Calculated properties

AgLiH2O2 [Pm] (at 12 GPa) was studied in DFT-PBEsol, where its lattice constant a equals 3.301 Å, its lattice constant b equals 3.214 Å, its lattice constant c equals 4.867 Å, its density equals 4.978 g/cm³, its mean distance to the nearest neighbour equals 1.351 Å and its shortest distance from Li to its first shell of neighbours equals 1.864 Å.
Al₂GaInN₄ [P3m1] (+0.5% [11̄00] uniaxial strain) was studied in DFT-PBEsol, where its lattice constant a equals 3.234 Å, its lattice constant c equals 10.56 Å, its density equals 5.131 g/cm³, its mean distance to the nearest neighbour equals 1.929 Å, its shortest distance from N to its first shell of neighbours equals 1.870 Å and its longest distance from N to its first shell of neighbours equals 2.182 Å.
Within DFT-PBE, AsF₆Rb [R3̄] (at p = 12 GPa) is found to have a lattice constant a of 5.051 Å, a lattice constant c of 13.69 Å, a density of 4.517 g/cm³, a mean distance to the nearest neighbour of 1.887 Å, a shortest distance from F to its first shell of neighbours of 1.753 Å and a longest distance from F to its first shell of neighbours of 1.753 Å.
Within DFT-PBEsol, GaInN₅Sc₃ [I4mm] (+1% [001] uniaxial strain) is found to have a lattice constant a of 3.154 Å, a lattice constant c of 22.57 Å, a density of 5.762 g/cm³, a mean distance to the nearest neighbour of 2.175 Å, a shortest distance from Sc to its first shell of neighbours of 2.141 Å and a longest distance from Sc to its first shell of neighbours of 2.367 Å.
Within DFT-PBE, HfS₄Sn [I4̄] is found to have a lattice constant a of 6.067 Å, a lattice constant c of 10.26 Å, a density of 3.743 g/cm³ and a mean distance to the nearest neighbour of 2.410 Å.
Within DFT-PBEsol, MgSn2Cd2S5 [Imm2] (+1.6% biaxial strain in the (010) plane) is found to have a lattice constant a of 3.935 Å, a lattice constant b of 5.484 Å, a lattice constant c of 19.81 Å, a density of 5.025 g/cm³, a mean distance to the nearest neighbour of 2.717 Å and a shortest distance from S to its first shell of neighbours of 2.616 Å.
CsFeO₄P [Pna2₁] was studied in PBE+U, where its lattice constant a equals 9.532 Å, its lattice constant b equals 9.525 Å and its lattice constant c equals 5.570 Å.
Within DFT-PBEsol, B2 AlIr [Pm3̄m] is found to have a lattice constant a of 2.992 Å, a density of 13.59 g/cm³ and a mean distance to the nearest neighbour of 2.591 Å. In experiments on AlIr (Pm-3m), a = 2.988 Å (polycrystal, X-ray diffraction) and the density is 13.709 g/cm³ (X-ray).
Within DFT-PBE, Li₂O₆TeZr [R3] (+1.6% equibiaxial strain in (0001)) is found to have a lattice constant a of 5.307 Å, a lattice constant c of 13.86 Å, a density of 4.843 g/cm³, a mean distance to the nearest neighbour of 1.985 Å, a shortest distance from Li to its first shell of neighbours of 2.051 Å and a longest distance from Li to its first shell of neighbours of 2.059 Å. In the lab, unstrained Li2O6TeZr (R3) shows a = 5.172, c = 13.847 Å (X-ray diffraction).
Within DFT-PBE, CHf₂N [Pmmn] (-2.4% equibiaxial strain in (100)) is found to have a lattice constant a of 3.304 Å, a lattice constant b of 4.484 Å, a lattice constant c of 6.372 Å, a density of 13.48 g/cm³, a mean distance to the nearest neighbour of 2.243 Å and a shortest distance from N to its first shell of neighbours of 2.243 Å.
Within DFT-PBE, Co₂O₈WZr [Amm2] (remark: not the ground state) is found to have a lattice constant a of 6.642 Å, a lattice constant b of 5.952 Å, a lattice constant c of 8.548 Å, a density of 5.120 g/cm³ and a mean distance to the nearest neighbour of 1.834 Å.
Within DFT-PBEsol, Mn₂Pd₅Pt [P4/mmm] (+0.8% equibiaxial strain in (110)) is found to have a lattice constant a of 3.851 Å, a lattice constant c of 7.783 Å, a density of 12.04 g/cm³, a mean distance to the nearest neighbour of 2.704 Å, a shortest distance from Pt to its first shell of neighbours of 2.704 Å and a longest distance from Pt to its first shell of neighbours of 2.743 Å.
NbO₄Ti [Pmn2₁] (+1.2% equibiaxial strain in (100)) was studied in DFT-PBEsol, where its lattice constant a equals 2.920 Å, its lattice constant b equals 9.582 Å, its lattice constant c equals 4.793 Å, its density equals 5.070 g/cm³, its mean distance to the nearest neighbour equals 1.982 Å and its shortest distance from O to its first shell of neighbours equals 1.925 Å.
CGeSi₂ [R3m] was studied in DFT-PBE, where its lattice constant a equals 3.447 Å, its density equals 3.806 g/cm³, its mean distance to the nearest neighbour equals 2.044 Å, its shortest distance from Si to its first shell of neighbours equals 1.914 Å and its longest distance from Si to its first shell of neighbours equals 2.061 Å.
Within r2SCAN+D3(BJ), Mo2S3Se [P3m1] (at 1.5 GPa) is found to have a lattice constant a of 3.188 Å, a lattice constant c of 12.24 Å, a density of 5.660 g/cm³, a mean distance to the nearest neighbour of 2.417 Å and a mean distance from the Mo site to its 6 nearest neighbours of 2.427 Å.
CoSiTi [Pnma] was studied in DFT-PBEsol, where its lattice constant a equals 6.050 Å, its lattice constant b equals 3.672 Å, its lattice constant c equals 6.809 Å, its density equals 5.923 g/cm³ and its mean distance to the nearest neighbour equals 2.368 Å. Experiment gives it a = 6.1 Å (powder, Guinier X-ray diffraction, on the paper's own axes).
Within DFT-PBE, W2GeSi3 [Imma] is found to have a lattice constant a of 4.608 Å, a lattice constant b of 9.229 Å, a lattice constant c of 7.967 Å, a density of 10.29 g/cm³, a mean distance to the nearest neighbour of 2.616 Å and a shortest distance from W to its first shell of neighbours of 2.602 Å.
BaY₂Zr [P6̄m2] (+1% [11̄00] uniaxial strain) was studied in DFT-PBEsol, where its lattice constant a equals 3.553 Å, its lattice constant c equals 11.79 Å, its density equals 5.274 g/cm³, its mean distance to the nearest neighbour equals 3.318 Å, its shortest distance from Ba to its first shell of neighbours equals 3.514 Å and its longest distance from Ba to its first shell of neighbours equals 3.931 Å.
Within PBE+U, Cs2AgFeF6 [P-3m1] is found to have a lattice constant a of 6.435 Å and a lattice constant c of 15.84 Å.
Ag₂NiO₇P₂ [C2/c] was studied in PBE+U, where its lattice constant a equals 16.90 Å, its lattice constant b equals 5.010 Å, its lattice constant c equals 9.084 Å and its β of the conventional cell equals 115.7 °.
BiSbSeTe2 [Cm] (-1.5% biaxial strain in the (001) plane) was studied in PBE+D3(BJ), where its lattice constant a equals 19.82 Å, its lattice constant b equals 4.176 Å, its lattice constant c equals 7.424 Å, its density equals 7.221 g/cm³, its mean distance to the nearest neighbour equals 2.972 Å and its shortest distance from Se to its first shell of neighbours equals 2.838 Å.
Within DFT-PBE, Pb₅SSeTe₃ [I4mm] is found to have a lattice constant a of 4.538 Å, a lattice constant c of 31.96 Å, a density of 7.720 g/cm³ and a mean distance to the nearest neighbour of 3.082 Å.
Within DFT-PBEsol, NTi (at p = 3 GPa) is found to have a lattice constant a of 4.197 Å, a density of 5.560 g/cm³, a mean distance to the nearest neighbour of 2.098 Å, a shortest distance from N to its first shell of neighbours of 2.098 Å, a longest distance from N to its first shell of neighbours of 2.098 Å and a change in volume of -0.973 %. In the lab, NTi (Fm-3m) at ambient pressure shows a = 4.23 Å. In the lab, NTi (face-centred cubic, Fm-3m) at ambient pressure shows a density of 5.43 g/cm³.
Within DFT-PBEsol, Al₄As₇Ga₄Sb [Pm] is found to have a lattice constant a of 7.016 Å, a lattice constant b of 4.057 Å, a lattice constant c of 13.43 Å, a density of 4.559 g/cm³, a mean distance to the nearest neighbour of 2.464 Å and a β of the conventional cell of 100.1 °.